Within HSE06, an Al_Pb center (next to 1 Se and 5 Te) in ordered PbSe₀.₂₅Te₀.₇₅ (#2) (site fraction 1/16) is found to have a calculated widest band gap in the vicinity of the Fermi level of 0.902 eV and a calculated E_LUMO − E_HOMO of 0.000 eV.
Ta₁₀IrPd (#2) was studied in r2SCAN, where its bulk modulus equals 223 GPa.
A V_N⁰ center (next to 3 Ge and 1 Si) in ZrGe₄SiN₈ (#160) (28-atom simulation cell) was studied in BEEF-vdW (remark: doubtful), where its calculated widest band gap in the vicinity of the Fermi level equals 0.491 eV.
A vanadium atom occupying a chromium lattice site in CrMnAl (#107) (site fraction 1/9) was studied in r2SCAN+rVV10, where its substitution energy E_sub equals -0.54 eV.
Within OFR2, an Oᵢ⁰ center in CaTi₂IrO₈ (#65) (24-atom simulation cell, with respect to the elemental phases) (remark: doubtful: it includes the strain energy of another functional's geometry) is found to have a defect formation enthalpy ΔH_f of 0.85 eV.
A Ge_Al⁰ center in BaAlGe (#187) (24-atom simulation cell) was studied in LDA, where its N(E) within ~0.4 eV of E_F equals 0.509 states/eV per atom.
The (101) facet of Ca₃Ag₂Zn (#123) (film thickness 10.3 Å) was studied in r2SCAN+SOC (remark: doubtful: it includes the strain energy of another functional's geometry), where its γ_surf equals 0.84 J m-2.
ZrIrGe (#62) was studied in rev-vdW-DF2, where its heat of formation equals -0.90 eV/atom.
An As_Si center in A15 trivanadium silicide (site fraction 1/8) was studied in r2SCAN, where its N(E) within ~0.4 eV of E_F equals 1.149 states/eV per atom.
An In_P⁰ center (site 4 of 4) in In₇P₄As₂Sb (#8) (42-atom simulation cell) was studied in r2SCAN50 (remark: doubtful: the moment doesn't fit the electron count, so bands are partly filled on this k-mesh), where its net spin magnetization integrated over the cell equals 1 Bohr magnetons and its maximum local spin moment equals 0.165 Bohr magnetons.
An atomically thin sheet of ordered SnSe₁.₅Te₀.₅ (#6) (layer count 1) was studied in r2SCAN+D3(BJ) (remark: doubtful), where its ionization potential (IP) equals 5.78 eV.
Within LDA, a Te_Mo center in wolframite-type magnesium molybdate (site fraction 1/4) is found to have a calculated widest band gap in the vicinity of the Fermi level of 2.620 eV and a calculated E_LUMO − E_HOMO of 2.620 eV. Measurements on MgMoO4 (C2/m) find an optical gap of 4.97 eV (the energy at which the edge's Urbach tails converge, from 100 to 500 K, by optical absorption, on a single crystal).
The (11-20) facet of La₅As₄Bi (#166) (film thickness 8.7 Å) was studied in PBEsol, where its N(E) within ~0.2 eV of E_F equals 0.201 states/eV per atom.
The (110) facet of WPd₈ (#139) (film thickness 17.4 Å) was studied in TASK, where its N(E) within ~0.2 eV of E_F equals 0.661 states/eV per atom.
A Fe_Al center (site 1 of 2) in In₂AlAs₃ (#6) (site fraction 1/4) was studied in LDA (remark: doubtful: the moment doesn't fit the electron count, so bands are partly filled on this k-mesh), where its net spin magnetization integrated over the cell equals 3.91 Bohr magnetons and its maximum local spin moment equals 3.039 Bohr magnetons.
The (001) facet of ScSbO₄ (#14) (film thickness 10.5 Å) was studied in PBEsol, where its conduction band minimum below the vacuum level equals 4.82 eV.
A Sr_Ca⁰ center (site 3 of 3) in ordered Sr₀.₂₅Ca₀.₇₅Ag (#25) (32-atom simulation cell) was studied in r2SCAN+SOC, where its N(E) within ~0.4 eV of E_F equals 0.534 states/eV per atom.
A neutral Pt interstitial in Hf2PtAl2 (P4/mbm) (40-atom cell, from the pure elements) was studied in HSE06 (remark: doubtful: it includes the strain energy of another functional's geometry), where its defect formation enthalpy ΔH_f equals -1.42 eV.
CaAl₃Ge (#1) was studied in optB88-vdW, where its N(E) within ~0.4 eV of E_F equals 0.408 states/eV per atom.
A neutral Pd-on-Sc antisite (site 1 of 2) in Sc3NbPd12 (P4/mmm) (32-atom cell) was studied in PBEsol, where its N(E) within ~0.4 eV of E_F equals 0.557 states/eV per atom.
A neutral Si vacancy (4-fold site) in YAlSi2 (P-3m1) (32-atom cell, from the pure elements) was studied in PBEsol (remark: doubtful), where its defect formation enthalpy ΔH_f equals 1.43 eV.
Within BEEF-vdW, a V_Sr⁰ center (site 2 of 2) in Sr₂NiCu (#160) (28-atom simulation cell, with respect to the elemental phases) (remark: doubtful: it includes the strain energy of another functional's geometry) is found to have a defect formation enthalpy ΔH_f of 1.87 eV.
A Bi_Hf center in HfCl₂Br₂ (#13) (site fraction 1/6) was studied in DSH, where its calculated widest band gap in the vicinity of the Fermi level equals 3.898 eV, its calculated E_LUMO − E_HOMO equals 1.632 eV, its net spin magnetization integrated over the cell equals 1 Bohr magnetons and its maximum local spin moment equals 0.239 Bohr magnetons.
Within PBEsol, N substituting for P (next to 3 Al and 1 In) in InAl2P2Sb (Cm) (1 in 12) is found to have a substitution energy E_sub of 0.33 eV.
Within r2SCAN, Nb substituting for Ir in L10 VIr (P4/mmm) (1 in 16) is found to have a N(E) within ~0.4 eV of E_F of 0.871 states/eV per atom.
Within r2SCAN+D3(BJ), a Te_Ga⁰ center in In₂GaTe₂Se (#107) (30-atom simulation cell, with respect to the elemental phases) (remark: doubtful: it includes the strain energy of another functional's geometry) is found to have a defect formation enthalpy ΔH_f of 0.66 eV.
Within rMS-RPBEl, Fe₃Co₂Pd (#123) is found to have a N(E) within ~0.2 eV of E_F of 0.578 states/eV per atom, an electron spin polarization in an energy window around E_F of -55.35 % and a maximum local spin moment of 3.006 Bohr magnetons.
Hf₂PdAu₃ (#99) was studied in r2SCAN-L, where its N(E) within ~0.2 eV of E_F equals 0.295 states/eV per atom.
The (11-20) facet of ErTlSe₂ (#166) (film thickness 4.1 Å) was studied in HSE06, where its maximum local spin moment equals 2.973 Bohr magnetons.
cobalt metaborate (CoB₂O₄) (#15) was studied in PBEsol (remark: not the ground state; doubtful), where its calculated widest band gap in the vicinity of the Fermi level equals 2.192 eV.
ZnTa₂SO₅ (#6) (long dopant–dopant distance) was studied in DD-r2SCANH, where its calculated widest band gap in the vicinity of the Fermi level equals 3.733 eV and its calculated E_LUMO − E_HOMO equals 3.733 eV.
AgGa₂AsTe₂ (#119) was studied in PET-OMAD-S+D3(BJ) (machine-learned potential), where its volume equals 26.5 Å³ per atom.